First-principles data

DFT (r2SCAN) run on CuK4O4 in I-4, No. 82 finished: total magnetic moment per atom = 0.0 μ_B/atom
DD-r2SCANH run on LiBeSO4F in C222_1, No. 20 finished: theoretical band gap = 11.8 eV
r2SCAN+rVV10 run on Eu4Sb2O in I4/mmm, No. 139 finished: V/N = 28 Å³ per atom
r2SCAN+rVV10 run on EuNa2S2 in P-3m1, No. 164 finished: total magnetic moment per atom = 1.4 μ_B/atom
DFT (PBE) run on Li5CuBeO11 in Cm, No. 8 finished: largest local moment = 0.34 Bohr magnetons, magnetisation μ0M = 0.01 T, unsigned degree of spin polarisation at EF = 14 %, ferromagnetic stabilization energy relative to the lowest competing magnetic order = -3 meV per magnetic atom
r2SCAN+rVV10 run on CaTe in F-43m, No. 216 finished: bulk elastic modulus = 28 GPa [experimental value: CaTe (Fm-3m): bulk modulus = 41.8 GPa (high-pressure X-ray diffraction)]
hybrid DFT (HSE06) run on ZnHfP2 in P3m1, No. 156 finished: formation energy = -0.7 eV/atom
DFT (r2SCAN) run on Pb2TlSbTe4 in Cmmm, No. 65 finished: mass density = 7.52 g cm⁻³, cohesive energy of the solid = 2.79 eV/atom
DFT (PBE) run on Co2B2O5 in P-1 finished: largest local moment = 2.48 Bohr magnetons, magnetisation μ0M = 0.00 T, ferromagnetic stabilization energy relative to the lowest competing magnetic order = -13 meV per magnetic atom
DFT (r2SCAN) run on Hf3Ba2O8 in Cmmm, No. 65 finished: electronic dielectric permittivity εel (r2SCAN meta-GGA) = 4.33
DFT (r2SCAN) run on Ba2ZnH6 in C2 finished: formation energy = -0.5 eV/atom
r2SCAN+rVV10 run on ReCs2Cl2F4 in C2/m, No. 12 finished: total magnetic moment per atom = 0.0 μ_B/atom
PBE linear response, mean field run on AlNi4Mn in Cmcm, No. 63, transition: Curie finished: mean-field TC from linear-response exchange parameters = 718 K
hybrid DFT (HSE06) run on MgPb2F6 in P-3m1, No. 164 finished: formation energy = -2.7 eV/atom
DFT (r2SCAN) run on OsBP5 in Pc, No. 7 finished: mass density = 5.83 g cm⁻³, signed distance to the hull of all other phases (positive above) = 83 meV atom⁻¹, cohesive energy of the solid = 4.85 eV/atom
HSE06+D3 run on kieserite (MgSO4·H2O) finished: formation energy = -1.8 eV/atom [experimental value: formation enthalpy = -1601.2 kJ/mol for MgSO4(H2O)1 (298 K)]
DFT (r2SCAN) run on BiAsPoS2 in P2_1/c, No. 14 finished: theoretical band gap = 1.3 eV
r2SCAN+U run on VF2 in I4_1/amd, No. 141 finished: theoretical direct gap Eg^dir = 2.93 eV
r2SCAN+rVV10 run on Na3Cd2Bi3 in Cmcm finished: mass density = 6.39 g cm⁻³, signed distance to the hull of all other phases (positive above) = 58 meV atom⁻¹, cohesive energy of the solid = 2.00 eV/atom, total density of states (TDOS) at EF = 0.074 per eV per atom
hybrid DFT (HSE06) run on CoS in F-43m, No. 216 finished: V/N = 19 Å³ per atom [experimental value: CoS (P63/mmc): volume = 12.66 Å³/atom (diffraction)]
G0W0 with the Bethe-Salpeter equation (from r2SCAN) run on ordered Cs0.5Rb0.5Br in R-3m, No. 166 finished: theoretical optical gap E_opt from G_0W_0 plus the Bethe-Salpeter equation = 6.41 eV, lowest direct excitonic transition energy from G₀W₀ and the Bethe–Salpeter equation = 6.41 eV, theoretical excitonic binding energy entering the optical bandgap = 0.88 eV
an optimally tuned hybrid (PBE-based) run on Rb3LiBe2F8 in P-3m1 finished: tuned percentage of short-range HF exchange = 47.5 %, quadratic spread of the Wannier function used to tune the functional = 0.65 Å²
DFT (r2SCAN) run on Gd4C2NF in R-3m, No. 166 finished: V/N = 17 Å³ per atom
DFT (r2SCAN) run on MoNbTi in P3m1, No. 156 finished: formation energy = -0.1 eV/atom